crystal, symmetry, measured, theory, result
Sr4RhO6, R-3c, "ordered moment = 0.66 μB (for Rh, at 3 K, by neutron diffraction, on a polycrystal)", HSE06, max abs(m) in Rh atomic spheres 0.59 Bohr magnetons
potassium hexafluoroplatinate(V) (KPtF6), R-3, -, HSE06, max abs(m) in Pt atomic spheres 0.45 Bohr magnetons